Computed values

1. Fe7Ni in Pmmm: LDA magnetic moment per atom 2.26 μ_B/atom
2. Fe2ScYCGe2 in Cm, #8: PET-OMat-S (machine-learned potential) Hill shear modulus 64.95 GPa, Hill-averaged Young's modulus 164.7 GPa, Poisson's ratio (Voigt–Reuss–Hill average) 0.268, longitudinal acoustic velocity (polycrystalline average) 5.743 km/s, transverse sound velocity vt of the polycrystalline aggregate 3.232 km/s, elastic Debye temperature θD 430.6 K
3. TiWO5 in Pmc21, +0.75% uniaxial strain along [100]: PET-OMAD-S (machine-learned potential) V/N 15.9 A^3/atom
4. AlIn3N4 in Cm, #8: BLYP+D3 calculated VBM–CBM gap 0.35 eV
5. CrLiRb2H6 in P-3m1, #164: WC calculated VBM–CBM gap 2.26 eV
6. wurtzite InSb in P63mc: HSE06 calculated VBM–CBM gap 0.33 eV; vs measured: InSb (ZnS type, F-43m): band gap 0.17 eV (298 K)
7. Co6TaSi5 in Cmmm, #65, under 6 GPa pressure: r2SCAN electronic DOS in a window of about ±0.4 eV centered on the Fermi energy 0.627 states/eV per atom
8. Mn4NbTi3 in C2/m, #12: PBEsol formation energy per atom -0.27 eV per atom
9. Pd6Cu2Zn in Fmmm: PET-OMat-S (machine-learned potential) formation energy per atom -0.22 eV per atom
10. Sc2Ge2S7 in C2/m: r2SCAN mass density 2.977 g/cm^3, mean nearest-neighbour distance 2.270 Å, unit cell dimension a 8.457 Å, length of lattice vector b 10.52 Å, unit cell dimension c 5.904 Å, angle between the a and c axes of the conventional cell 102.7 °
11. FeSbO4 in I41md, no spin: r2SCAN electronic DOS in a window of about ±0.4 eV centered on the Fermi energy 0.519 states/eV per atom
12. C2H6Zn in P21/c: HSE06+D3 calculated min. direct gap 5.677 eV
13. NbS2, two-dimensional structure, uniaxially strained in-plane by +1%, normal to a shortest lattice vector: MS2 workfunction 5.41 eV
14. TaBiBa2O6 in Pmm2, #25: r2SCAN calculated min. direct gap 2.676 eV; vs measured: TaBiBa2O6 (R-3): band gap 3.2 eV (film, 40 nm, optical absorption)
15. C12H10P2Te2 in P1, #1: HSE06+D3(BJ) calculated VBM–CBM gap 1.47 eV
16. hexagonal Be3N2: rMS-RPBEl mh* (harmonic average over directions) 0.764 m₀
17. SnSc2CdO6 in R3, #146: PBEsol V/N 12.3 A^3/atom
18. Ga2SiSe in I-42d, #122: PBEsol elastic stiffness constant C13 45.01 GPa, elastic stiffness constant C33 96.26 GPa, elastic stiffness constant C44 43.13 GPa, 50th-percentile optical transition energy 3.352 eV, Poisson's ratio (Voigt–Reuss–Hill average) 0.266, longitudinal acoustic velocity (polycrystalline average) 4.915 km/s
19. CdAg2GeSeTe3 in Ama2, #40: HSE06 (remark: doubtful: it includes the strain energy of another functional's geometry) ΔE relative to the Cm ordered structure (50% unlike pairs) 4.699 meV/atom
20. RuTi6TeSe in P-6, #174: PET-OMat-S (machine-learned potential) Hill shear modulus 42.63 GPa, Hill-averaged Young's modulus 114.8 GPa, elastic stiffness constant C11 177.3 GPa, elastic stiffness constant C12 111.5 GPa, elastic stiffness constant C13 91.45 GPa, elastic stiffness constant C33 178.4 GPa
21. CdSiP2 in I-42d, #122: LDA mh* (harmonic average over directions) 0.252 m₀; vs measured: hole mass 0.7 m_e (chalcopyrite)
22. Ga5InP2Sb4 in P3m1, #156, under 1 GPa pressure: r2SCAN (remark: doubtful: the cell may not be fully relaxed) unit cell dimension a 4.190 Å, mass density 5.294 g/cm^3, mean nearest-neighbour distance 2.528 Å, volume change -1.561 %
23. AlCuTi2 in P21/m, #11, [100] axis strained uniaxially by -2.4%: PET-MAD-S 1.6 (machine-learned potential) E_strained − E_unstrained 1.940 meV/atom, uniaxial tensile stress (negative in compression) -1.681 GPa
24. PbCuOS in P4/nmm, #129: r2SCAN+rVV10 calculated VBM–CBM gap 0.00 eV